Crystal; Symmetry; System; Functional; Remark; Theoretical band-gap energy [eV]; observed
GaAs5Se6Te3; #156; -; PBEsol+D3(BJ); doubtful: the gap is so narrow that the bands may be crossed or inverted; 0.04; -
Cs2CdGeO4; #82; -; HSE06 hybrid DFT; -; 4.14; -
211 MAX phase Ti2AlC; -; +1.5% (10-10) biaxial strain; PBEsol+DMFT; -; 0.00; unstrained Ti2AlC (MAX phase, P63/mmc): band gap 0 eV (a metal, no gap)
Sn2Te3; #1; -; HSE06 hybrid DFT; -; 0.69; -
Ti2GaN MAX phase; -; +0.75% strain applied along the [0001] axis; HSE06 hybrid DFT; -; 0.00; -
ordered W0.5Mo0.5S2; #51; -; HSE06+D3; -; 1.54; W0.5Mo0.5S2 (alloy, P63/mmc): band gap 1.4 eV (photoluminescence at ambient conditions)
HgInAsSe; #160; shear strain of +2.25% between the [1-100] and [11-20] directions; HSE06 hybrid DFT; -; 0.17; -
Li2MoTe4; I-42m; at 2 GPa; HSE06 hybrid DFT; -; 0.38; -
Cr8Co; #139; biaxially strained by +4.5% in the (001) plane, cell otherwise fixed; r2SCAN meta-GGA; doubtful; 0.00; -
ordered Cs0.5Rb0.5Ag3Te2; #12; uniaxial [001] strain of +1.6%, laterally clamped; r2SCAN meta-GGA; -; 2.08; -
Zr6InBi; #200; -; HSE06 hybrid DFT; -; 0.00; -
CaMgCu2P2; #164; -; HSE06 hybrid DFT; doubtful; 0.24; -
Ba2ScBiPb2O9; #65; -; optB88-vdW; -; 0.91; -
Sb2AsTe; #166; -; PBEsol+SOC; -; 0.00; -
Lu2NBi; #129; at a pressure of 2 GPa; DFT (PBEsol); -; 0.00; -
ScIn2BN4; #160; -; HSE06 hybrid DFT; -; 1.53; -
WZn12; #204; -; HSE12s; -; 0.00; -
Tl3AsS3; R3m; +1.6% biaxial strain in the (0001) plane, other dimensions held; DFT (PBEsol); -; 0.85; -
CdSnSeTe; -; 2D sheet, both in-plane lattice constants changed by +1%; DFT-LDA; -; 0.25; -
CsHgScCl6; P312; -; DFT (PBEsol); -; 2.59; -
ordered Cd0.6Zn0.4S0.4Te0.6; #44; -; r2SCAN meta-GGA; -; 1.13; -
Ce2HfO6; #164; -3% strain applied along the [0001] axis; B3LYP; -; 3.48; -
AgCu3; P4/nmm; -; rSCAN; -; 0.00; -
LiNbO3-type zinc metagermanate; #161; at a pressure of 3 GPa; HSE06 hybrid DFT; -; 3.86; -